{"formula": "disilicon dinitride oxide (Si2N2O)", "sg": "#36", "case": "-0.5% biaxial strain in the (001) plane", "xc": "PBE+D3(BJ)", "directionally averaged hole effective mass (harmonic mean) [m0]": 2.556}
{"formula": "Mg3ZnO4", "sg": "#221", "case": "-1.2% uniaxial strain along [111]", "xc": "LDA+U", "calculated direct band gap [eV]": 3.704}
{"formula": "TiWS3Se", "sg": "P3m1", "xc": "GFN1-xTB (tight binding)", "remark": "doubtful: it relaxed to a cell whose proportions differ from the given one's by over 8%; without LO-TO splitting", "highest-frequency Γ mode without LO–TO splitting [cm⁻¹]": 434}
{"formula": "Co2Pd", "sg": "#164", "case": "-1.5% uniaxial strain along [0001]", "xc": "PBE", "cell length a [Å]": 2.639, "c lattice constant [Å]": 6.207, "mass per unit volume [g cm⁻³]": 9.948, "mean nearest-neighbor separation [Å]": 2.487, "d_min(Pd–first shell) [Å]": 2.639, "maximum distance from Pd to its first-shell neighbors [Å]": 2.651}
{"formula": "CoRh3", "sg": "#65", "xc": "PBEsol", "ΔH_f [eV atom⁻¹]": 0.27}
{"formula": "Ti8Mo4CN3", "sg": "#164", "case": "at 16 GPa", "xc": "r2SCAN", "volume per atom [Å³/atom]": 12.3}
{"formula": "TiVGe2Si2", "sg": "F222", "case": "on the lattice of TiTaGe2Si2", "xc": "r2SCAN", "mean nearest-neighbor separation [Å]": 2.588, "average of the 10 shortest interatomic distances from the V site [Å]": 2.738}
{"formula": "SbB5P6", "sg": "#8", "xc": "PET-OMAD-S (machine-learned potential)", "volume per atom [Å³/atom]": 13.9}
{"formula": "TiSiO4", "sg": "P4122", "xc": "r2SCAN", "total energy with respect to the F-43m-ordered phase [meV atom⁻¹]": 14.58}
{"formula": "Zn2CdSe3", "sg": "#36", "case": "on the lattice of Zn2CdS3", "xc": "PBE", "directionally averaged hole effective mass (harmonic mean) [m0]": 0.281}
{"formula": "Ti3CoNi4Si4", "sg": "#6", "xc": "PET-OMat-S (machine-learned potential)", "ΔH_f [eV atom⁻¹]": -0.71}
{"formula": "CdZn5O6", "sg": "#156", "xc": "LDA", "remark": "doubtful: the gap is so narrow that the bands may be inverted", "electron effective mass [m0]": 0.08}
{"formula": "NbTi3Si3Ge", "sg": "#6", "case": "+3% shear strain between [010] and [001]", "xc": "PBEsol", "DOS near E_F (about ±0.2 eV) [states/eV per atom]": 0.597, "strain energy [meV atom⁻¹]": 7.263, "shear stress component [GPa]": 5.209}
{"formula": "VPtSi", "sg": "#216", "case": "at 16 GPa", "xc": "PBE", "cell length a [Å]": 5.677, "mass per unit volume [g cm⁻³]": 9.952, "mean nearest-neighbor separation [Å]": 2.458, "average of the 4 shortest interatomic distances from the V site [Å]": 2.458}
{"formula": "Ni2CdZnO4", "sg": "Cm", "xc": "PBE", "remark": "not the ground state", "average of the 4 shortest interatomic distances from the Ni site [Å]": 2.026}
{"formula": "lithium metathiogermanate (Li2GeS3)", "sg": "#9", "xc": "SevenNet-0 (machine-learned potential)", "volume per atom [Å³/atom]": 21.0}
{"formula": "CsNiI3", "sg": "#194", "xc": "r2SCAN", "calculated direct band gap [eV]": 1.510, "experiment": "optical gap = 1.47 eV (powder, diffuse reflectance)"}
{"formula": "NbTaC2", "sg": "R3m", "xc": "PBE", "ΔH_f [eV atom⁻¹]": -0.09}
{"formula": "YAgOSe", "sg": "#160", "xc": "PBEsol", "cell length a [Å]": 3.802, "c lattice constant [Å]": 17.36, "mass per unit volume [g cm⁻³]": 6.687, "mean nearest-neighbor separation [Å]": 2.440}
{"formula": "GaAl2N3", "sg": "#156", "case": "+1% biaxial strain in the (0001) plane", "xc": "PBEsol", "lattice strain Δd/d_0 of the (0001) planes [%]": -0.557}
{"formula": "tin monoxide (SnO)", "case": "2D slab, -1.6% biaxial strain in its plane", "xc": "PBEsol", "remark": "doubtful", "maximum distance from Sn to its first-shell neighbors [Å]": 2.163}
{"formula": "Mn3Ni3GeP2", "sg": "#174", "xc": "PBE", "DOS near E_F (about ±0.2 eV) [states/eV per atom]": 0.587, "spin polarization near the Fermi level [%]": -63.37, "largest atomic spin magnetic moment [Bohr magnetons]": 2.558}
{"formula": "GeHf2C2Sn", "sg": "#44", "xc": "PET-MAD-S 1.6 (machine-learned potential)", "minimum optical phonon frequency ω_min at the Γ point (imaginary modes negative) [cm⁻¹]": 62.73}
{"formula": "PbGe2", "sg": "P-6m2", "xc": "PET-MAD-S 1.6 (machine-learned potential)", "elastic tensor component C44 [GPa]": 17.64}
{"formula": "Fe2BSb", "sg": "#4", "case": "+2.25% biaxial strain in the (001) plane", "xc": "PBE", "cell length a [Å]": 4.169, "lattice constant b [Å]": 5.137, "c lattice constant [Å]": 5.341, "mass per unit volume [g cm⁻³]": 7.115, "mean nearest-neighbor separation [Å]": 2.169, "d_min(Fe–first shell) [Å]": 1.974}
{"formula": "Ge2ZrHfO6", "sg": "#123", "xc": "MACE-MPA-0 (machine-learned potential)", "remark": "without LO-TO splitting", "highest-frequency Γ mode without LO–TO splitting [cm⁻¹]": 795}
{"formula": "GaAlN2", "sg": "#156", "xc": "r2SCAN+D4", "remark": "without LO-TO splitting", "highest-frequency Γ mode without LO–TO splitting [cm⁻¹]": 728}
{"formula": "CaZnO2", "sg": "#156", "xc": "PBE", "mass per unit volume [g cm⁻³]": 3.776, "mean nearest-neighbor separation [Å]": 2.076, "cell length a [Å]": 3.545, "c lattice constant [Å]": 11.11, "average of the 4 shortest interatomic distances from the Ca site [Å]": 2.216}
{"formula": "SnTiO3", "sg": "#74", "xc": "MACE-MPA-0 (machine-learned potential)", "ΔH_f [eV atom⁻¹]": -2.36}
{"formula": "BaAlGeH", "sg": "#156", "case": "-2.25% uniaxial strain along [0001], other dimensions held", "xc": "PBEsol", "remark": "without LO-TO splitting", "highest-frequency Γ mode without LO–TO splitting [cm⁻¹]": 1249, "experiment": "unstrained BaAlGeH (P3m1): highest zone-centre phonon = 1250 cm⁻¹ (powder, infrared and inelastic neutron scattering)"}
{"formula": "MgZnF4", "sg": "#113", "case": "+1% biaxial strain in the (001) plane", "xc": "PBE", "cell length a [Å]": 4.794, "c lattice constant [Å]": 6.221, "mass per unit volume [g cm⁻³]": 3.849, "mean nearest-neighbor separation [Å]": 2.030, "d_min(Mg–first shell) [Å]": 2.022, "maximum distance from Mg to its first-shell neighbors [Å]": 2.046}
{"formula": "ZnSnCl6", "sg": "#148", "xc": "r2SCAN+D3(BJ)", "remark": "doubtful: it includes the strain energy of another functional's geometry", "ΔH_f [eV atom⁻¹]": -1.19}